Calculated properties

DFT (PBEsol) gives Al4Br7 (R-3m) a formation energy of -0.79 eV atom⁻¹. DFT (PBEsol) predicts that AgPt3 (Cmmm) has a DOS near E_F (about ±0.2 eV) of 0.883 states/eV per atom. rigid-ion Morse (force field) gives ScAlO3 (scandium aluminate) (R3c) (+3% (0001) biaxial strain) a mean atomic volume of 10.4 Å³ per atom. When unstrained ScAlO3 (Pnma) is measured, the volume is 9.30 Å³/atom (283 K, diffraction). DFT (r2SCAN) gives GaScY2O6 (R3) an electron effective mass m* of 0.53 m0. DFT (PBE) gives ordered Sn0.5Si0.5O2 (Cmmm) a mean atomic volume of 10.2 Å³ per atom. MACE-MPA-0 (machine-learned potential) gives Ni9Fe2Mn (Cmmm) a mean atomic volume of 11.3 Å³ per atom. DFT (PBEsol) predicts that PtFe2Ru (P4/mmm) (remark: not the ground state) has a magnetic moment of 1.81 μ_B/atom. PW91 gives Ru3Mn3Ge2 (Amm2) (lattice fixed to that of Mn3Co3Ge2) a magnetic moment of 0.76 μ_B/atom. LDA+U gives ordered Sr0.5Ca0.5ZrO3 (Imm2) an electron effective mass m* of 0.70 m0. DFT (LDA) predicts that IrRh2Co3 (Cm) (+6.75% shear strain between [010] and [001]) has a magnetic moment of 0.83 μ_B/atom. LAK predicts that Hf2Ag (I4/mmm) has a mean atomic volume of 21.5 Å³ per atom. SevenNet-l3i5 (machine-learned potential) predicts that CoMnSc12Te4 (P-62m) (at 8 GPa) has a mean atomic volume of 20.0 Å³ per atom.